With r²SCAN+rVV10, we obtain for Y4Sb3Te5 (space group P-4m2, No. 115) a mean atomic volume of 28 Å^3/atom.
As measured, Tm (P63/mmc) has a saturation moment per atom of 7.14 μB (low-temperature saturation magnetization). Calculations on Tm (space group Fm-3m) with r2SCAN meta-GGA (remark: 4f moments left out) yield a net magnetization of 0.0 μ_B/atom.
Calculations on TiMg3O3N (space group P4/mmm, No. 123) with r²SCAN, for the best-conducting or the mean polarisation yield a lowest plasmon energy (best-conducting or mean polarization) of 1.98 eV.
Calculations on gamma-Mg2GeO4 (temperature: 300) with Boltzmann equation in r²SCAN yield a lattice thermal conductivity (κxx + κyy + κzz)/3 at 300 K (r2SCAN, BTE) of 34.52 W/(m K), a r2SCAN phonon thermal conductivity κph in the direction of poorest heat conduction at 300 K of 34.5 W/(m K), a lattice thermal conductivity anisotropy ratio κ_max/κ_min at 300 K (BTE, r2SCAN) of 1.00, a mean phonon Γ/ω at 300 K (r2SCAN BTE) of 0.76 % and a ratio of coherence conductivity κc to total lattice thermal conductivity κL at 300 K (BTE with the r2SCAN functional) of 1.97 %.
With Boltzmann equation in r²SCAN, with O's mass set to 32, we obtain for Ac2Ge2O7 (space group P21/c) (temperature: 300, mass of: O, mass: 32.0) a mean relative phonon linewidth at 300 K (BTE, r2SCAN, one element's mass changed) of 2.11 %, an off-diagonal share of the phonon thermal conductivity at 300 K from r2SCAN Boltzmann transport with one atomic species assigned a different mass of 21.22 %, a four-phonon scattering fraction for heat-carrying modes at 300 K from the Boltzmann transport equation with r2SCAN and an altered atomic mass for one element of 6.2 % and a phonon MFP at 50% κL accumulation at 300 K from the r2SCAN BTE with the atomic mass of one element modified of 16.7 nm.
With r²SCAN, without spin-orbit coupling, over all directions, we obtain for Rb4TeO5 (space group P-1, No. 2) an electron effective mass of 0.45 m_e.
With r2SCAN meta-GGA, we obtain for the (310) face of IrW2B6 (space group Cmcm, No. 63) a workfunction of 4.7 eV.
Calculations on Pa2MgO6 (space group C2/c, No. 15) with r²SCAN0 yield a mean atomic volume of 12 Å^3/atom.
Calculations on HfNiNa2O4 (space group C2/c, No. 15) with r²SCAN+U yield a modulus of rigidity (G) of 73 GPa and an E of 180 GPa.
Calculations on Sn6Ag3Ir5Ta2Zr6Ge2 (space group I-43m, No. 217) with HSEsol yield a calculated VBM–CBM gap of 1.1 eV.
With r²SCAN+U+rVV10, we obtain for V3O2F13 (space group Pnma, No. 62) a modulus of rigidity (G) of 10 GPa and an E of 25 GPa.
Calculations on GePO3N (space group P1, No. 1) with G₀W₀@r²SCAN (with r²SCAN's spin-orbit coupling added) yield a calculated G0W0+SOC direct band gap of 7.19 eV and a calculated offset of the smallest direct gap above the band gap in G0W0 with SOC of 0.22 eV.
Calculations on Zr6ZnS4 (space group Cmcm, No. 63) with r2SCAN meta-GGA yield a modulus of rigidity (G) of 50 GPa and an E of 132 GPa.
With r2SCAN meta-GGA, we obtain for ZnIn2As2Br2 (space group Pmn21) a smallest principal value of the conduction-band effective mass tensor of 0.09 m_e, an effective electron mass mn* in the direction of largest mass of 0.42 m_e, an electron DOS mass of 0.17 m_e, an energy of the next band above the CBM at the same k-point, relative to the CBM of 1.33 eV, a closest approach in energy of the next band to the lowest conduction band in the vicinity of the CBM of 1.20 eV and an energy separation between the CBM and the opposite-spin conduction band edge of 0.00 eV.
Calculations on Cs2HfO2F4 (space group C2, No. 5) with HSE06 hybrid DFT yield a calculated direct band gap of 5.68 eV.
With r²SCAN+rVV10, we obtain for AgBa8P5 (space group P21/m, No. 11) a mean atomic volume of 37 Å^3/atom.